DFT results

## La3Ni2S6 [I4/mmm], -1.2% biaxial strain in the (001) plane
hybrid DFT (HSE06) results
theoretical bandgap: 0.00 eV

## C30H18 [P21/c, No. 14], P = 2 GPa
r2SCAN+rVV10 results
hole conductivity effective mass (directional harmonic mean): 1.059 m_e

## PuZn2 [Fd-3m, No. 227]
DFT (PBEsol) results
average volume per atom: 17.8 Å^3/atom
expt.: volume 19.47 Å³/atom (diffraction)

## NaLiZnTe2 [I-4m2, No. 119]
EV93 results
effective mass of electrons: 0.17 m_e